Compound	Symmetry	Theory	Result	experiment
HgTe6	C2, No. 5	r2SCAN meta-GGA	calculated E_g (direct) 1.03 eV	-
LiAl2NbN4	Pmn21, No. 31	HSE06 hybrid DFT	calculated E_g (direct) 4.38 eV	-
ZnAlGeN3	C222, No. 21	HSE06 hybrid DFT	calculated E_g (direct) 3.38 eV; calculated band-gap energy (incl. SOC) 3.38 eV	-
Ca2AgO3	C2/c, No. 15	HSE06 hybrid DFT	calculated E_g (direct) 1.44 eV; calculated band-gap energy (incl. SOC) 1.42 eV	-
LaSbSiO6	P-6c2, No. 188	HSE06 hybrid DFT	calculated E_g (direct) 6.09 eV; calculated band-gap energy (incl. SOC) 5.78 eV; ρ 5.66 g cm⁻³; formation energy ΔE_cp relative to the most competing phases 36 meV atom⁻¹	-
palladium aluminate	I-42d, No. 122	HSE06 hybrid DFT	calculated E_g (direct) 2.90 eV	-
indium monoxide	Pnnm, No. 58	HSE06 hybrid DFT	calculated E_g (direct) 2.09 eV; calculated band-gap energy (incl. SOC) 2.10 eV	-
ZnHf2Zr3Ta2O16	P21, No. 4	HSE06 hybrid DFT	calculated E_g (direct) 4.77 eV	-
CaV4O11	C2/m, No. 12	HSE06 hybrid DFT	calculated E_g (direct) 3.59 eV	-
ZnGa2GeN4	I-42m	HSE06 hybrid DFT	calculated E_g (direct) 3.04 eV	ZnGa2GeN4 (alloy, P63mc): band gap = 3.02 eV
garnet-type Ca3In2Si3O12	-	HSE06 hybrid DFT	calculated E_g (direct) 5.67 eV	-
Ca3Al6N8	Pbam, No. 55	r2SCAN meta-GGA	calculated E_g (direct) 1.98 eV	-
BeCdGe2P4	I-4, No. 82	HSE06 hybrid DFT	calculated E_g (direct) 2.01 eV; ρ 4.08 g cm⁻³; formation energy ΔE_cp relative to the most competing phases 46 meV atom⁻¹	-
Pb2MgS3	P4/mmm, No. 123	r2SCAN+rVV10	calculated E_g (direct) 0.48 eV	-
AuTa3O8	Ibam, No. 72	HSE06 hybrid DFT	calculated E_g (direct) 2.70 eV	-
CuGaTeS	Cc	HSE06 hybrid DFT	calculated E_g (direct) 1.63 eV	-